First-principles data

## AlAs in P42/mnm, -2.4% uniaxial strain along [110]
r2SCAN results
remark: without LO-TO splitting
highest Γ-point phonon frequency: 383 cm-1
experiment: unstrained AlAs (zinc blende, F-43m): highest zone-centre phonon 363 cm⁻¹ (Raman)

## CdCa$_2$IBr$_5$ in Cm, no. 8
r2SCAN+D3(BJ) results
crystal density: 4.063 g/cc
mean nearest-neighbour (NN) spacing: 2.866 angstrom
unit-cell edge length a: 14.62 angstrom
lattice parameter b: 4.185 angstrom
lattice constant c: 9.858 angstrom
lattice angle β of the conventional cell: 103.1 degrees

## Ga$_3$BNAs$_3$ in Cm, no. 8
HSE06 results
E$_f$: -0.11 eV per atom

## InCu$_3$C in Pm-3m, no. 221
PBEsol results
E$_f$: 0.40 eV per atom

## SnZrO$_4$ in I4$_1$md, no. 109
HSE06 results
volume per atom: 12.4 Å³/atom

## AlPd$_2$Mg$_2$ in Immm, no. 71, +0.5% uniaxial strain along [001]
PET-OMAD-S (machine-learned potential) results
remark: without LO-TO splitting
highest Γ-point phonon frequency: 374 cm-1

## LaTlF$_4$ in P4/mmm, no. 123
HSE06+BSE results
remark: doubtful
binding energy of the lowest zero-momentum exciton: 1.013 eV
lowest bright exciton energy: 4.370 eV
real part of the complex refractive index at 589 nm with excitonic effects: 1.914

## ordered Al$_{0.25}$Ga$_{0.75}$P$_{0.5}$Sb$_{0.5}$ in C2, no. 5
PBEsol results
remark: doubtful
static dielectric constant κ: 15.2

## NbAs in I4$_1$md, no. 109, +1.2% biaxial strain in the (100) plane
r2SCAN results
total energy per atom referenced to zero strain: 3.864 meV atom⁻¹
mean in-plane normal stress in the tension-positive convention: 2.906 GPa

## CaI$_2$ in P-62m, no. 189
TPSS results
theoretical energy gap: 3.03 eV
experiment: CaI2 (P-3m1): band gap 6.0 eV

## ZrMg$_2$N$_2$ in P-3m1, no. 164, -2% uniaxial strain along [0001]
PET-OMat-S (machine-learned potential) results
total energy per atom referenced to zero strain: 2.780 meV atom⁻¹
applied uniaxial stress (σ > 0 for tension): -3.243 GPa

## InGa$_2$Zr in P4/mmm, no. 123
r2SCAN results
density of states N(E) averaged over approximately E$_F$ ± 0.2 eV: 0.441 states/eV per atom
free-carrier plasma energy averaged over all directions: 6.864 eV
free-carrier plasma energy in the ab plane: 6.984 eV
c-axis Drude plasma frequency: 6.618 eV
⟨ρλ⟩ (orientational average): 10.18 10⁻¹⁶ Ω m²
ab-plane ρ × λ: 9.739 10⁻¹⁶ Ω m²

## BaAu2HfSe3S in P1
MACE-MPA-0 (machine-learned potential) results
remark: doubtful: it relaxed to a cell whose proportions differ from the given one's by over 8%
bulk modulus B$_0$: 21 GPa

## NaLi5Br2I4 in Cmmm
AM05 results
remark: doubtful: it includes the strain energy of another functional's geometry
Na$_3$BrI$_2$–Li$_3$BrI$_2$ mixing energy (I4/mmm endmembers as reference): 4.516 meV atom⁻¹

## MoNbSi$_4$ in C2/m, no. 12
SevenNet-l3i5 (machine-learned potential) results
lowest q = 0 optical phonon frequency ν$_{opt}$ (minus sign if imaginary): 161.2 cm-1

## Ga$_2$Mg$_3$O$_6$ in R3m, no. 160
WC results
harmonic mean of the directional hole effective masses: 2.422 m0